Task: estimate the r2SCAN result for beta-tin(IV) nitride.
Answer: average volume per atom 16.7 Å^3/atom

Task: estimate the PBE+D3(BJ) result for orthorhombic AlB6N7 (No. 42) (at 4 GPa).
Answer: average volume per atom 8.7 Å^3/atom

Q: What does PET-OMat-S+D3(BJ) (machine-learned potential) give for In2SeS (P63mc) (at 2 GPa)?
A: The average volume per atom is 26.4 Å^3/atom.

Q: What does r2SCAN give for rhombohedral Ge7SeTe6 (No. 146) (-3.6% biaxial strain in the (0001) plane)?
A: The average volume per atom is 27.2 Å^3/atom.

Q: What does PET-MAD-S 1.6 (machine-learned potential) give for rhombohedral ordered GaTe0.5S0.5 (No. 166)?
A: The average volume per atom is 21.5 Å^3/atom.

Task: estimate the PBE result for monoclinic ordered GeS0.75Se0.25 (No. 12).
Answer: average volume per atom 20.7 Å^3/atom

Task: estimate the PET-OMat-S (machine-learned potential) result for YAH (yttrium orthoaluminate).
Answer: average volume per atom 12.0 Å^3/atom
Experiment gives it a volume of 12.34 Å³/atom (diffraction).

Task: estimate the AM05 result for Heusler MgNi2In (No. 225).
Answer: average volume per atom 14.2 Å^3/atom